Simulation summary

| formula | space group | case | observed | method | remark | result |
|---|---|---|---|---|---|---|
| N2 Si1 Sn1 Ti4 | P-6m2 | - | - | BEEF-vdW | - | near-Fermi-level density of states (DOS, window half-width ≈ 0.2 eV) 0.612 states/eV per atom |
| Ca1 Pd1 Sn2 | Cmcm | fixed BaPdSn2 cell | - | HSEsol | - | near-Fermi-level density of states (DOS, window half-width ≈ 0.2 eV) 0.376 states/eV per atom |
| Pd5SnTe2 | I4/mmm | - | - | rev-vdW-DF2 | - | near-Fermi-level density of states (DOS, window half-width ≈ 0.2 eV) 0.365 states/eV per atom |
| Ba3 Ga1 In2 Mg3 | P-62m | +2% isotropic strain within the (11-20) plane | - | PBEsol | - | near-Fermi-level density of states (DOS, window half-width ≈ 0.2 eV) 0.850 states/eV per atom; E_strain 3.518 meV per atom; average in-plane stress (σxx + σyy)/2 (tensile > 0) 0.917 GPa |
| gamma-MoC | P-6m2 | +1.8% shear strain between [0001] and [11-20] | - | TM | - | near-Fermi-level density of states (DOS, window half-width ≈ 0.2 eV) 0.208 states/eV per atom; Fermi-surface average of vF 5.593 10⁵ m/s; E_strain 2.854 meV per atom; shear stress 4.929 GPa |
| Bi3 Hg4 Rb1 | P4/mmm | - | - | LDA | doubtful | near-Fermi-level density of states (DOS, window half-width ≈ 0.2 eV) 0.436 states/eV per atom |
| Ge2 Ir1 | Fm-3m | - | - | HSE06 | - | near-Fermi-level density of states (DOS, window half-width ≈ 0.2 eV) 0.353 states/eV per atom; Fermi-surface average of vF 8.914 10⁵ m/s |
| Fe1 Ga2 Ti2 | P4/mbm | -3% isotropic strain within the (001) plane | - | r2SCAN | - | near-Fermi-level density of states (DOS, window half-width ≈ 0.2 eV) 0.567 states/eV per atom; spin polarization near EF 5.43 %; maximum local spin moment 2.527 μ_B |
| 3R-calcium disilicide | - | - | - | LDA | - | near-Fermi-level density of states (DOS, window half-width ≈ 0.2 eV) 0.282 states/eV per atom; Fermi-surface average of vF 4.149 10⁵ m/s; polycrystalline shear modulus in the Voigt-Reuss-Hill approximation 50.67 GPa; polycrystalline Young's modulus (Hill) 121.9 GPa; second-order elastic constant C11 138.5 GPa; second-order elastic constant C12 42.70 GPa |
| Al1 S2 Sc4 Se1 | P2/m | - | - | r2SCAN+rVV10 | - | near-Fermi-level density of states (DOS, window half-width ≈ 0.2 eV) 0.409 states/eV per atom |
| In1 Mn1 Rh2 | P4/mmm | - | - | HSE06 | - | near-Fermi-level density of states (DOS, window half-width ≈ 0.2 eV) 0.192 states/eV per atom; spin polarization near EF -15.65 %; maximum local spin moment 4.312 μ_B |
| Sc2TiP3 | P-3m1 | - | - | TM | - | near-Fermi-level density of states (DOS, window half-width ≈ 0.2 eV) 0.366 states/eV per atom |
| Mn3 Sn1 | Fm-3m | -4.5% [001] uniaxial strain, lateral dimensions fixed | unstrained Mn3 Sn1 (hexagonal, AB-stacked breathing kagome, P63/mmc): ordered moment = 3 μB (for Mn, neutron diffraction) | HSE06 | not the ground state | near-Fermi-level density of states (DOS, window half-width ≈ 0.2 eV) 0.550 states/eV per atom; spin polarization near EF -67.43 %; maximum local spin moment 4.276 μ_B |
| Al1 Au1 Ni1 Pd3 | P-6m2 | fixed NiAuPd3In cell | - | LDA | - | near-Fermi-level density of states (DOS, window half-width ≈ 0.2 eV) 0.572 states/eV per atom |
| Cd1 Zn7 | Fm-3m | - | - | BLYP | - | near-Fermi-level density of states (DOS, window half-width ≈ 0.2 eV) 0.364 states/eV per atom |
| B1 La1 Pd3 | Pm-3m | - | - | LDA (VWN) | - | near-Fermi-level density of states (DOS, window half-width ≈ 0.2 eV) 0.852 states/eV per atom |
| NpRu2 | Fd-3m | - | - | r2SCAN+SOC | doubtful | near-Fermi-level density of states (DOS, window half-width ≈ 0.2 eV) 1.309 states/eV per atom; maximum local spin moment 3.357 μ_B; maximum absolute m_orb over all atomic sites 1.490 μ_B |
| Ni1 Rh4 | R-3m | - | - | rMS-RPBEl | - | near-Fermi-level density of states (DOS, window half-width ≈ 0.2 eV) 1.231 states/eV per atom; spin polarization near EF -10.45 %; maximum local spin moment 0.724 μ_B |
| C1 Mo1 N1 Zr1 | R3m | 3 GPa | - | LDA | - | near-Fermi-level density of states (DOS, window half-width ≈ 0.2 eV) 0.374 states/eV per atom; Fermi-surface average of vF 4.984 10⁵ m/s |
| VMoPt8 | P4/m | - | - | AM05 | - | near-Fermi-level density of states (DOS, window half-width ≈ 0.2 eV) 1.118 states/eV per atom |
| ε-trinickel nitride | - | [1-100] axis strained uniaxially by -0.5% | - | r2SCAN | - | near-Fermi-level density of states (DOS, window half-width ≈ 0.2 eV) 0.567 states/eV per atom; E_strain 0.147 meV per atom; axial stress under uniaxial loading (tensile positive) -1.000 GPa |
| S4 Se2 V1 Zr2 | P3m1 | 6 GPa | - | rev-vdW-DF2 | - | near-Fermi-level density of states (DOS, window half-width ≈ 0.2 eV) 0.411 states/eV per atom; spin polarization near EF -27.33 %; maximum local spin moment 0.586 μ_B |
| Al1 Nd1 Si2 | P-3m1 | - | - | HISS | - | near-Fermi-level density of states (DOS, window half-width ≈ 0.2 eV) 0.260 states/eV per atom; spin polarization near EF 2.20 %; maximum local spin moment 3.020 μ_B |
| Os2 Sc1 | Fd-3m | - | - | PBEsol+SOC | - | near-Fermi-level density of states (DOS, window half-width ≈ 0.2 eV) 0.898 states/eV per atom |
| IrAgZnGa | F-43m | on the lattice of IrRhZnGa | - | PBEsol | - | near-Fermi-level density of states (DOS, window half-width ≈ 0.2 eV) 0.359 states/eV per atom; Fermi-surface average of vF 8.519 10⁵ m/s; polycrystalline shear modulus in the Voigt-Reuss-Hill approximation 46.83 GPa; polycrystalline Young's modulus (Hill) 132.3 GPa; second-order elastic constant C11 264.8 GPa; second-order elastic constant C12 246.6 GPa |
| WTlF6 | R-3 | - | - | r2SCAN | - | near-Fermi-level density of states (DOS, window half-width ≈ 0.2 eV) 2.009 states/eV per atom |
| Ga3 Sn1 Sr2 Zn4 | P-4m2 | +1.2% isotropic strain within the (110) plane | - | optPBE-vdW | - | near-Fermi-level density of states (DOS, window half-width ≈ 0.2 eV) 0.358 states/eV per atom |
| Ag1 Ga5 In1 | P4/mmm | -1.2% isotropic strain within the (110) plane | - | HSE06 | - | near-Fermi-level density of states (DOS, window half-width ≈ 0.2 eV) 0.255 states/eV per atom; E_strain -0.324 meV per atom; average in-plane stress (σxx + σyy)/2 (tensile > 0) -0.203 GPa |
| Au2 In2 Sb1 | P3m1 | - | - | WC | - | near-Fermi-level density of states (DOS, window half-width ≈ 0.2 eV) 0.406 states/eV per atom |
| Ta5VRhNi | Pmm2 | - | - | HSE06 | - | near-Fermi-level density of states (DOS, window half-width ≈ 0.2 eV) 0.517 states/eV per atom |
| Co1 Mn4 Nb1 | F-43m | - | - | r2SCAN | - | near-Fermi-level density of states (DOS, window half-width ≈ 0.2 eV) 0.707 states/eV per atom; spin polarization near EF 24.13 %; maximum local spin moment 2.291 μ_B |
| Co1 Cr3 | Pm-3n | [001] axis strained uniaxially by +0.8% | - | r2SCAN | - | near-Fermi-level density of states (DOS, window half-width ≈ 0.2 eV) 0.813 states/eV per atom; spin polarization near EF 8.49 %; maximum local spin moment 1.478 μ_B |